Simulation summary

- TiPt2S2Se4 in P3m1, trigonal, at 0.5 GPa: GFN1-xTB (tight binding) (remark: doubtful: it relaxed to a cell whose proportions differ from the given one's by over 8%) V/N 18 A^3/atom
- Cs2CrClBr5 in I4mm, no spin: r2SCAN V/N 33 A^3/atom
- Heusler MnRu2Sb: SevenNet-0 (machine-learned potential) V/N 15 A^3/atom
- Mg2CdS2Te in Cmc21, +3% biaxial strain in the (001) plane: PET-OMAD-S+D3(BJ) (machine-learned potential) V/N 26 A^3/atom
- AgCuAu2Sn2 in Immm, +2% uniaxial strain along [100]: r2SCAN V/N 19 A^3/atom
- MgAg2GeTe4 in I-42m, tetragonal: r2SCAN V/N 32 A^3/atom
- NbSn2S3Se3 in R3, rhombohedral, at 6 GPa: r2SCAN+rVV10 V/N 22 A^3/atom
- W2NbS4Te2 in P3m1, trigonal: rev-vdW-DF2 V/N 21 A^3/atom
- Sc4CdCu2Zn in R-3m, -1.5% biaxial strain in the (0001) plane: HSE06 V/N 19 A^3/atom
- GaAl4PAs4 in Imm2, orthorhombic: r2SCAN-L V/N 22 A^3/atom
- TiSn2TaO6 in Fm-3m, cubic: PBEsol V/N 13 A^3/atom
- PbZnSTe in I-4m2: SevenNet-l3i5 (machine-learned potential) V/N 26 A^3/atom
- boron monosulfide in Fmm2, orthorhombic: r2SCAN+rVV10 V/N 14 A^3/atom
- Pb3Zn4S3Te4 in R3m, rhombohedral: PBEsol V/N 29 A^3/atom
- ThS in Fm-3m: LDA V/N 22 A^3/atom [measured: volume 22.80 Å³/atom (diffraction)]
- CsCl-type calcium monoselenide: WC V/N 23 A^3/atom
- C6H8N8S8 in C2/m, monoclinic, at 3 GPa: r2SCAN+D3(BJ) V/N 12 A^3/atom
- cadmium monoxide in Pm-3m, cubic, at 12 GPa: vdW-DF-cx V/N 11 A^3/atom [measured: CdO (Fm-3m) at ambient pressure: volume 12.94 Å³/atom (diffraction)]
- Ni2PtCu4Al3 in P3m1: r2SCAN V/N 14 A^3/atom
- SrMnSO6 in P312: TM V/N 12 A^3/atom
- Sc2FeAlC in P4/mmm, tetragonal, at 9 GPa: PBEsol V/N 14 A^3/atom
- Hf5NbCo4 in P4/mmm, tetragonal: PET-OMat-S (machine-learned potential) V/N 17 A^3/atom
- ZrRh8 in I4/mmm: GFN1-xTB (tight binding) V/N 16 A^3/atom
- Mg2ZnAl in P6_3/mmc, hexagonal: r2SCAN V/N 19 A^3/atom